Simulation summary

Task: estimate the PBEsol result for a two-dimensional structure of I2 Pb1 (remark: without LO-TO splitting).
Answer: highest-frequency Γ mode without LO–TO splitting 123 cm-1

Experimentally, KLiTe (P4/nmm) has a volume of 30.12 Å³/atom (diffraction).
Q: What does PBEsol give for KLiTe in P4/nmm?
A: The V/N is 29.1 A^3/atom.

Q: What does PET-OMAD-S (machine-learned potential) give for Cs1 N2 in I4/mmm, No. 139?
A: The V/N is 25.4 A^3/atom.

In experiments on unstrained C (Fd-3m), the volume is 5.67 Å³/atom (313 K, diffraction).
Task: estimate the PBE result for cubic diamond (C) ((001) in-plane biaxial strain of +2.4%).
Answer: V/N 6.1 A^3/atom

Q: What does MACE-MPA-0+D3(BJ) (machine-learned potential) give for W2Mo2S3Se5 in Pm (+2.4% biaxial strain in the (001) plane)?
A: The V/N is 20.4 A^3/atom.

Q: What does PBEsol give for Nb2Al3C4 in P63/mmc?
A: The DOS near EF (about ±0.4 eV) is 0.149 states/eV per atom.

Measurements on Co (Fm-3m) find a C12 of 160 GPa (298 K) and a C44 of 92 GPa (298 K). Measurements on Co (cubic close-packed (fcc), nanocrystalline, Fm-3m) find an ordered moment of 1.8 μB (film, 21.6 nm, for Co, 300 K, SQUID magnetometry).
Task: estimate the PBE result for fcc Co.
Answer: second-order elastic constant C12 172.2 GPa, second-order elastic constant C44 144.3 GPa and highest spin moment of any atom 1.670 μB

Q: What does RPBE give for Co1 Fe2 Mn1 Ni8 in Pmm2, No. 25 (ε_[010] = +2.4%, uniaxial)?
A: The DOS near EF (about ±0.4 eV) is 0.793 states/eV per atom, the DOS spin polarization near EF is -41.73 % and the highest spin moment of any atom is 3.398 μB.

Q: What does PBE+D3(BJ) give for Bi2Sb2Se3Te3 in R3m (-2% biaxial strain in the (0001) plane)?
A: The V/N is 29.2 A^3/atom.

Q: What does PBEsol give for SnGeSb4Te8 in Cm (-1.2% biaxial strain in the (001) plane)?
A: The unit cell dimension a is 13.44 Å, the length of lattice vector b is 5.960 Å, the lattice constant c is 12.20 Å, the theoretical density is 6.359 g/cm3, the average nearest-neighbor distance is 2.876 Å and the min. Sn–1NN distance is 2.882 Å.

Q: What does r2SCAN give for WMoSe2Te2 in P-6m2?
A: The electron effective mass is 0.47 m0.

Task: estimate the PBE result for Ga2 Hg1 S4 in P-42m, No. 111.
Answer: second-order elastic constant C33 57.64 GPa, second-order elastic constant C44 25.11 GPa, Poisson's ratio (Voigt–Reuss–Hill average) 0.280, longitudinal sound speed in the polycrystalline material 3.913 km/s, aggregate shear-wave velocity VS 2.164 km/s and θD from elastic constants 250.2 K

Task: estimate the HSE06 result for C2 K2 O6 Sr1 in R-3m, No. 166.
Answer: calculated E_gap 5.71 eV

Task: estimate the r2SCAN result for a two-dimensional structure of S1 Sb2 Te2.
Answer: EA 4.23 eV

Task: estimate the r2SCAN result for Ag2 Al1 Ga1 Te4 in I-4, No. 82.
Answer: E_form -0.39 eV per atom

Task: estimate the PBE0@PBE result for Al1 In1 S3 in R3c, No. 161.
Answer: calculated E_gap 3.33 eV

Q: What does PBEsol give for S3 Sn1 Zn2 in P-3m1, No. 164?
A: The DOS near EF (about ±0.2 eV) is 0.100 states/eV per atom, the Hill-averaged shear modulus GH is 34.24 GPa, the Hill-averaged Young's modulus is 90.22 GPa, the second-order elastic constant C11 is 122.1 GPa, the second-order elastic constant C12 is 64.02 GPa and the second-order elastic constant C13 is 59.60 GPa.

Task: estimate the SevenNet-l3i5+D3(BJ) (machine-learned potential) result for Cd3 In2 O8 Sn1 in Cm, No. 8 (remark: without LO-TO splitting).
Answer: highest-frequency Γ mode without LO–TO splitting 661 cm-1

Q: What does PET-OMat-S (machine-learned potential) give for Ba1 Cu1 Ga1 P2 in I-4m2, No. 119 (applied [100]–[001] shear of +1.12%)?
A: The strain-induced change in total energy is 0.175 meV per atom and the shear component of the stress tensor is 0.240 GPa.

Task: estimate the GFN1-xTB (tight binding) result for ordered GaP0.75As0.25 in Amm2, No. 38.
Answer: V/N 22.8 A^3/atom

Task: estimate the r²SCAN+rVV10 result for Re1 S3 Te1 W1 in P3m1, No. 156.
Answer: DOS near EF (about ±0.2 eV) 0.315 states/eV per atom, DOS spin polarization near EF 46.71 % and highest spin moment of any atom 0.593 μB

In experiments on WSi2 (I4/mmm), the highest zone-centre phonon is 450 cm⁻¹ (film, Raman scattering).
Q: What does WC give for tetragonal WSi2 in I4/mmm, No. 139 (-3.6% biaxial strain in (001), no Poisson relaxation) (remark: doubtful: differences from other cells or methods may come from unequal k-meshes, smearings or other settings; without LO-TO splitting)?
A: The highest-frequency Γ mode without LO–TO splitting is 464 cm-1.

Q: What does PBEsol give for NaLaTi2O6 in P4/mmm (+2.25% shear strain between [110] and [001]) (remark: doubtful)?
A: The electron effective mass is 0.60 m0.

Q: What does PET-MAD-S 1.6 (machine-learned potential) give for C4 Pb1 Si3 in Amm2, No. 38?
A: The V/N is 12.2 A^3/atom.

Task: estimate the PBEsol result for La4 O12 Zr3 in R-3, No. 148 (applied [11-20]–[0001] shear of +4.5%).
Answer: directionally averaged hole effective mass (harmonic mean) 1.070 m0, strain-induced change in total energy 6.648 meV per atom and shear component of the stress tensor 3.483 GPa

Measurements on Al0.5In0.5P (alloy, F-43m) find a smallest direct gap of 2.69 eV (film, 5 K).
Q: What does PBEsol give for InAlP2 in R-3m?
A: The calculated E_gap is 0.00 eV.

As measured, Ga1.5Al0.5O3 (alloy, monoclinic beta, C2/m) has a band gap of 5.15 eV (film, XPS energy loss onset).
Task: estimate the HSE06@PBE result for ordered Ga1.5Al0.5O3 in Cm, No. 8.
Answer: calculated E_gap 4.20 eV

Task: estimate the PBE+D3(BJ) result for ordered BiTe0.5Se0.5 in P3m1, No. 156 (ε_[1-100] = -1.5%, uniaxial).
Answer: V/N 31.1 A^3/atom

Q: What does PBEsol give for Ga1 N2 Y1 in P3m1, No. 156?
A: The θD from elastic constants is 370.8 K.

Q: What does GFN1-xTB (tight binding) give for C4 Nb1 Si3 in P3m1, No. 156?
A: The second-order elastic constant C33 is 335.0 GPa, the second-order elastic constant C44 is 57.64 GPa, the Poisson's ratio (Voigt–Reuss–Hill average) is 0.291, the longitudinal sound speed in the polycrystalline material is 8.494 km/s, the aggregate shear-wave velocity VS is 4.613 km/s and the θD from elastic constants is 670.5 K.

Task: estimate the PBEsol result for PtNiSi2 in Pmn21 (at 6 GPa).
Answer: unit cell dimension a 3.463 Å, length of lattice vector b 5.288 Å, lattice constant c 5.688 Å, theoretical density 9.883 g/cm3, average nearest-neighbor distance 2.323 Å and min. Si–1NN distance 2.322 Å

Task: estimate the vdW-DF2 result for fluorite-type CoSi2 in Fm-3m.
Answer: minimum optical phonon frequency ω_min at the Γ point (imaginary modes negative) 279.4 cm-1